{"formula": "cuprite-type argentous oxide", "xc": "HSEsol", "theoretical bandgap energy [eV]": 1.19, "experiment": "band gap = 1.46 eV (p-type)"}
{"formula": "silicon dioxide (SiO2)", "sg": "No. 20", "xc": "HSE06@PBE", "theoretical bandgap energy [eV]": 7.52, "experiment": "SiO2 (phase not stated): band gap = 9.0 eV (300 K)"}
{"formula": "GaB2As3", "sg": "Cmc21", "case": "(110) surface, 16.1 Å film", "xc": "PBEsol", "theoretical bandgap energy [eV]": 0.71}
{"formula": "(10-10)-oriented wurtzite aluminum nitride surface", "sg": "No. 186", "case": "8.1 Å thin film", "xc": "HSE06@PBE", "theoretical bandgap energy [eV]": 3.82, "experiment": "bulk AlN (wurtzite, P63mc): band gap = 6.2 eV (298 K)"}
{"formula": "FeCo2Si6", "sg": "P-3m1", "case": "(10-10) surface, 9.8 Å film", "xc": "PBEsol", "remark": "doubtful", "theoretical bandgap energy [eV]": 0.00}
{"formula": "Cd2Mg8S8TeSe", "sg": "No. 6", "xc": "r2SCANh", "theoretical bandgap energy [eV]": 2.43}
{"formula": "Hg4ZnS5", "sg": "R3m", "case": "(11-20) surface, 8.3 Å film", "xc": "HSE06+D4", "theoretical bandgap energy [eV]": 1.73}
{"formula": "zinc-blende GaN", "sg": "F-43m", "case": "(110) surface, 8.0 Å film", "xc": "HSE06@PBE", "remark": "doubtful: the step to a band edge, which was taken from another method's bands, may not hold here", "theoretical bandgap energy [eV]": 2.55, "experiment": "bulk GaN (cubic, F-43m): band gap = 3.23 eV (300 K)"}
{"formula": "2H-WSSe", "case": "two-dimensional crystal, 3 ML", "xc": "HSE06@PBE", "theoretical bandgap energy [eV]": 0.87, "experiment": "WSSe (P3m1): optical gap = 1.89 eV (film, 1 layer, 4 K, reflectance contrast and photoluminescence)"}
{"formula": "InGaPAs", "sg": "R3m", "case": "(11-20) surface, 4.1 Å film", "xc": "HSE06@PBE", "theoretical bandgap energy [eV]": 2.39}
{"formula": "Li4SnO4", "sg": "No. 2", "xc": "PBEsol0", "theoretical bandgap energy [eV]": 3.50}
{"formula": "LiInAsCl", "sg": "R3m", "xc": "HSE06@PBE", "theoretical bandgap energy [eV]": 1.61}
{"formula": "rock-salt aluminium phosphide", "sg": "No. 225", "xc": "rSCAN", "theoretical bandgap energy [eV]": 0.00, "experiment": "AlP (zincblende, F-43m): band gap = 2.43 eV (300 K, indirect)"}
{"formula": "Te3Se", "sg": "No. 229", "xc": "LAK", "theoretical bandgap energy [eV]": 0.00}
{"formula": "Ba2S3", "sg": "No. 109", "xc": "r2SCAN", "theoretical bandgap energy [eV]": 1.91}
{"formula": "ScGa2AlO6", "sg": "No. 146", "xc": "HSE06", "theoretical bandgap energy [eV]": 5.46}